Simulation summary

NaNi<sub>2</sub>AlO<sub>6</sub> in P2/c by r2SCAN+rVV10 → mass density 3.90 g/cc, energy above the lowest-energy combination of other phases 8 meV atom⁻¹, cohesive energy of the solid 4.93 eV/atom
MoF<sub>3</sub> (molybdenum trifluoride) in R-3 by r2SCAN+U → formation enthalpy -2.7 eV/atom
SrCO<sub>3</sub> (strontium carbonate) in P2<sub>1</sub>3 by DFT (r2SCAN) → mass density 3.41 g/cc, energy above the lowest-energy combination of other phases 88 meV atom⁻¹, cohesive energy of the solid 5.96 eV/atom; vs experimental value: SrCO3 (Pnma): density = 3.7 g/cm³ (288 to 298 K)
Rh<sub>2</sub>VGa in Fm-3m by DFT (r2SCAN) → largest atom-resolved magnetic moment 1.61 Bohr magnetons, μ<sub>0M</sub> 0.00 T, abs((N_↑ − N_↓)/(N_↑ + N_↓)) at E<sub>F</sub> 0.0 %, magnetic energy difference ΔE = E<sub>other</sub> − E<sub>FM</sub> (lowest-energy other order) -5 meV per magnetic atom
UGeS in P4/nmm by DFT (r2SCAN) → mass density 8.97 g/cc, energy above the lowest-energy combination of other phases -13 meV atom⁻¹, cohesive energy of the solid 5.33 eV/atom, total DOS at the Fermi energy 0.91 per eV per atom; vs experimental value: density = 9.43 g/cm³ (tetragonal, X-ray density)
Cu<sub>3</sub>S<sub>2</sub> in P-4m2 by DFT (r2SCAN) → formation enthalpy -0.2 eV/atom
Sr<sub>2</sub>AlPaO<sub>6</sub> in I4/m by hybrid DFT (HSE06) → calculated minimum direct band gap 5.39 eV
rhombohedral dichromium trisulfide by DFT-PBE → largest atom-resolved magnetic moment 2.45 Bohr magnetons, μ<sub>0M</sub> 0.00 T, magnetic energy difference ΔE = E<sub>other</sub> − E<sub>FM</sub> (lowest-energy other order) -72 meV per magnetic atom; vs experimental value: ordered moment = 1.82 μB (β, for Cr, 4.2 K, Cr III site)
BaAl2Se4 in I422 by DD-r2SCANH with spin-orbit coupling → bandgap difference (lowest direct − fundamental, DD-r2SCANH) 0.06 eV
KAuBr<sub>3</sub>Cl in P-1 by r2SCAN+rVV10 → magnetic moment per atom 0.0 μB per atom
Fe2(AsO4)(PO4) in C2 by r2SCAN+U → magnetic moment per atom 0.0 μB per atom
Ba<sub>2</sub>ScHO<sub>3</sub> in I4mm by DFT (r2SCAN) → calculated band gap E<sub>g</sub> 4.1 eV
Nb<sub>3</sub>Te<sub>4</sub> in P6<sub>3</sub>/m by DFT-PBE → cell volume per atom 26 Å3/atom; vs experimental value: volume = 25.69 Å³/atom (diffraction)
FeBe<sub>4</sub>Al in F-43m by DFT (r2SCAN) → mass density 3.63 g/cc, cohesive energy of the solid 4.10 eV/atom, total DOS at the Fermi energy 0.26 per eV per atom
Th5OsAs4 in P4/nmm by DFT (r2SCAN) → current spin polarization (I<sub>maj</sub> − I<sub>min</sub>)/(I<sub>maj</sub> + I<sub>min</sub>) 0.0 %
LiAl(CN<sub>2</sub>)<sub>2</sub> in C2/m, start: r²SCAN by GW (G0W0 from r2SCAN) → calculated band gap E<sub>g</sub> 6.1 eV
GeS (germanium monosulfide) in R3m by r2SCAN+rVV10 → calculated monolayer E<sub>g</sub>,dir − E<sub>g</sub> 0.23 eV, IP of the freestanding monolayer 6.48 eV, vacuum level offset ΔE<sub>vac</sub> between the two sides of an isolated layer 0.53 eV, calculated band gap increase from bulk to freestanding monolayer 2.37 eV, isolated-layer net areal moment density m/A 0 μB per nm²
Li4GeSe4 in Fmm2 by DFT (r2SCAN) → cell volume per atom 22 Å3/atom
Tl6UO12 in R-3 by DFT-PBEsol → mass density 10.22 g/cc
Fe<sub>3</sub>Co<sub>4</sub>NiGa<sub>2</sub> in R-3m by DFT-PBEsol → magnetic moment per atom 1.4 μB per atom
Sc<sub>2</sub>Pt in Pnma by DFT-PBE → magnetic moment per atom 0.0 μB per atom
Mn<sub>2</sub>OICl in I4mm by DFT (r2SCAN) → largest atom-resolved magnetic moment 3.97 Bohr magnetons, μ<sub>0M</sub> 0.00 T, magnetic energy difference ΔE = E<sub>other</sub> − E<sub>FM</sub> (lowest-energy other order) -153 meV per magnetic atom
LiLuO2 in I41/amd by hybrid DFT (HSE06) → calculated band gap E<sub>g</sub> 6.0 eV
RbCrO<sub>2</sub> in R-3m by DFT-PBE → magnetic moment per atom 0.0 μB per atom
MgCo<sub>2</sub> in Fd-3m by DFT-PBE → largest atom-resolved magnetic moment 1.58 Bohr magnetons, μ<sub>0M</sub> 0.84 T, abs((N_↑ − N_↓)/(N_↑ + N_↓)) at E<sub>F</sub> 64 %, magnetic energy difference ΔE = E<sub>other</sub> − E<sub>FM</sub> (lowest-energy other order) 69 meV per magnetic atom
Ga8O11 in C2/m by DFT (r2SCAN) → formation enthalpy -2.0 eV/atom
Hg<sub>3</sub>S<sub>2</sub> in P3<sub>2</sub>21 by HSE06+D3 → calculated minimum direct band gap 1.96 eV, calculated E<sub>gap</sub> with SO coupling 1.71 eV, mass density 9.25 g/cc, energy above the lowest-energy combination of other phases 29 meV atom⁻¹
ordered K<sub>0.5</sub>Na<sub>0.5</sub>MnO<sub>2</sub> in Pmn2<sub>1</sub> by r2SCAN+U+rVV10 → cell volume per atom 12 Å3/atom
MnGa in Pmma by DFT (r2SCAN) → mass density 7.26 g/cc, energy above the lowest-energy combination of other phases 56 meV atom⁻¹, cohesive energy of the solid 3.21 eV/atom, total DOS at the Fermi energy 0.47 per eV per atom
LiGaSnSe<sub>4</sub> in I-4 by DFT (r2SCAN) → r2SCAN-calculated ε<sub>inf</sub> 6.17
Fe<sub>4</sub>HgBi<sub>12</sub> in Im-3 by DFT-PBE → cell volume per atom 27 Å3/atom
orthorhombic perovskite lanthanum manganite by DFT (r2SCAN) → largest atom-resolved magnetic moment 3.40 Bohr magnetons, μ<sub>0M</sub> 0.78 T, abs((N_↑ − N_↓)/(N_↑ + N_↓)) at E<sub>F</sub> 100 %; vs experimental value: ordered moment = 3.7 μB (orthorhombic, for Mn, 4.2 K)